DFT results

WC run on Cu₅Ni (C2/m, No. 12), (001) biaxial strain, ε = +2% finished: density of states within about 0.2 eV of the Fermi level = 0.426 states/eV per atom
PET-OMAD-S (machine-learned potential) run on rock-salt NaF (Fm-3m) finished: volume = 13 Å³/atom; vs experiment: volume = 12.49 Å³/atom (341 K, diffraction)
r2SCAN meta-GGA run on AlCoMnTa (F4̄3m, No. 216) finished: mean electron effective mass = 1.03 m_e
RPBE run on SnHfSr₂O₆ (P4/mmm, No. 123), P4/mmm before relaxation (remark: doubtful: it includes the strain energy of another functional's geometry) finished: formation energy = -2.5 eV/atom